Computed values

Zn2CaBaGe2 (No. 44) by r2SCAN -> computed band gap 0.00 eV
CaBa2O3 (No. 71) by r2SCAN -> computed band gap 2.50 eV
CsBrF2 (No. 58), at 4 GPa by r²SCAN+D4 -> computed band gap 3.84 eV
BSiAsN4 (R3), on the lattice of BSiPN4 by DD-RSH-CAM -> computed band gap 7.29 eV
NbAg3S2TeSe (No. 8), +1% biaxial strain in the (001) plane by HSE06 -> computed band gap 2.07 eV
AgCuB2S2Se2 (No. 5), -1.6% biaxial strain in the (010) plane by HISS -> computed band gap 3.14 eV
Pb2Mn (No. 140) by LDA (remark: not the ground state) -> computed band gap 0.00 eV
Sn3Mo4Sc4Ge (No. 107), on the lattice of Sc4Nb4Sn3Ge by HSE06 -> computed band gap 0.00 eV
In2LaNaCl6 (No. 146) by DD-RSH-CAM -> computed band gap 5.73 eV
K3P (P63/mmc) by vdW-DF-cx -> computed band gap 0.32 eV
Ga4SnSb2S (I-42m) by r²SCAN0 -> computed band gap 1.45 eV
ordered Ta0.6Nb0.4 (No. 139) by LDA+SOC -> computed band gap 0.00 eV
BaSrFe2Rh2P4 (C222) by PBEsol -> computed band gap 0.00 eV
calcium magnesium oxide (CaMgO2) (No. 129) by DD-r²SCANH -> computed band gap 6.01 eV
VCu2S4 (No. 111), +0.8% biaxial strain in the (001) plane by HSE06+D3(BJ) -> computed band gap 0.00 eV
orthorhombic germanium monosulfide (No. 62), +1.5% shear strain between [010] and [100] by DD-RSH-CAM -> computed band gap 1.70 eV [experiment: unstrained GeS (orthorhombic layered alpha-GeS, Pnma): band gap = 1.69 eV (0 K, optical absorption)]
zinc-blende AlAs (F-43m), +2% biaxial strain in the (111) plane, other dimensions held by HSE06 -> computed band gap 2.16 eV [experiment: unstrained AlAs (F-43m): band gap = 2.16 eV (approximate)]
CuAsN2 (No. 122) by PBEsol -> computed band gap 0.00 eV
NiZr2Hf (No. 123), on the lattice of HfZr2Pd by PBEsol -> computed band gap 0.00 eV
InYGe2O7 (No. 5), +2% biaxial strain in the (001) plane by HSE06 -> computed band gap 4.58 eV
SiBr2Cl (No. 12) by HSE06+D3 -> computed band gap 5.45 eV
Al4RhW3 (No. 65) by HISS -> computed band gap 0.00 eV
Al7As5Sb2 (No. 160), at 6 GPa by HSE06 -> computed band gap 0.90 eV
InMg2 (No. 71) by HSE06 -> computed band gap 0.00 eV [experiment: InMg2 (P-62m): band gap = 0 eV (a metal, no gap)]
Ba3La4S9 (R3) by HSE06 -> computed band gap 3.36 eV
MoWS3Se (No. 156), at 4 GPa by DD-r²SCANH -> computed band gap 1.04 eV
RaAlInTe4 (I222), +2.4% uniaxial strain along [100] by HSEsol -> computed band gap 1.96 eV
RbCdIrBr4Cl2 (C2), +1.2% biaxial strain in the (100) plane by HSE06 -> computed band gap 3.33 eV
Sr8N4Se (F-43m) by OFR2 -> computed band gap 0.66 eV
MgNa2Cl4 (No. 65) by HISS+SOC -> computed band gap 7.40 eV
Pb5SnC4Ge2 (No. 1) by PBEsol -> computed band gap 0.00 eV
Sn2ZrS3Se3 (No. 156) by optB88-vdW -> computed band gap 0.56 eV